Compound	Space group	System	experiment	Method	Result
BST50 (BaSrTi$_2$O$_6$)	P4mm	(001)-plane biaxial strain: +3%	-	rSCAN	energy relative to the unstrained structure 21.59 meV/atom; mean in-plane stress σ$_∥$ (positive = tensile) 9.372 GPa
bcc Fe	Im-3m	-	C12 = 136 GPa (bcc, single crystal, 300 K, adiabatic), C44 = 116.5 GPa (bcc, single crystal, 298 K), ordered moment = 2.2 μB (for Fe, neutron scattering), Poisson's ratio = 0.29 (α, 298 K), longitudinal speed of sound = 5960 m/s, transverse speed of sound = 3.22 km/s (soft iron)	DFT-LDA	second-order elastic constant C$_{12}$ 205.8 GPa; second-order elastic constant C$_{44}$ 151.6 GPa; largest on-site spin moment 2.038 μ_B; Poisson's ratio (Hill) 0.303; polycrystalline longitudinal sound velocity 6.847 km/s; polycrystalline shear wave velocity 3.638 km/s